formula	symmetry	system	experiment	theory	remark	result
YRu3Si2	P6/mmm	-	-	r²SCAN	-	theoretical band gap 0.00 eV
Pb$_2$ZrSnO$_6$	Amm2, no. 38	on the lattice of Pb2TiSnO6	-	PBEsol	-	mean electron effective mass 0.31 m_e
Na$_2$La$_2$Sn$_3$O$_{10}$	I4/mmm, no. 139	-	-	r²SCAN+D3(BJ)	doubtful	hole mass (harmonic mean over directions) 2.939 m_e
Pb3Ge	C2/m	on the lattice of Sn3Ge	-	PBE	-	theoretical band gap 0.00 eV
GeSn3S5Se3	Pm	-	-	PBE+D3(BJ)	-	volume 22.7 Å³/atom
NaLaHfTiO$_6$	F-43m, no. 216	-	-	SevenNet-0 (machine-learned potential)	-	volume 12.8 Å³/atom
Y2O2Se	P-3m1	-1% uniaxial strain along [0001]	-	PBE	-	mean transverse strain 0.272 %
galena (lead sulfide)	-	started as R3m	shear modulus 32.6 GPa (galena, 293 K), Young's modulus 70.2 GPa (300 K, ultrasonic pulse-echo), C11 127 GPa (rock salt, 300 K), C12 29.8 GPa (cubic), C44 23 GPa (300 K)	PBEsol	-	shear modulus (Hill average) 33.04 GPa; Young's modulus (Hill average) 83.84 GPa; elastic constant C11 149.3 GPa; elastic constant C12 15.96 GPa; elastic constant C44 19.80 GPa; energy relative to the rocksalt structure 0.00 meV/atom
KLaTi$_2$O$_6$	Pmm2, no. 25	-	-	PBE	-	lowest optical phonon at the zone centre (negative if imaginary) 70.71 cm⁻¹; mean electronic relative permittivity 6.055; long-wavelength refractive index (mean over directions) 2.461
Nb$_2$S$_3$Se	P3m1, no. 156	+1% biaxial strain in the (0001) plane	-	PBE+D3(BJ)	-	lattice constant a 3.364 Å; lattice constant c 11.99 Å; density 5.101 g/cm³; mean distance to the nearest neighbour 2.491 Å; shortest distance from Nb to its first shell of neighbours 2.456 Å; longest distance from Nb to its first shell of neighbours 2.603 Å
SnIn$_2$Se$_4$	-	2D slab	-	r²SCAN	doubtful	work function 5.41 eV
CdSnO2	P4mm	at 1 GPa	-	r²SCAN+D3(BJ)	-	change in volume -2.702 %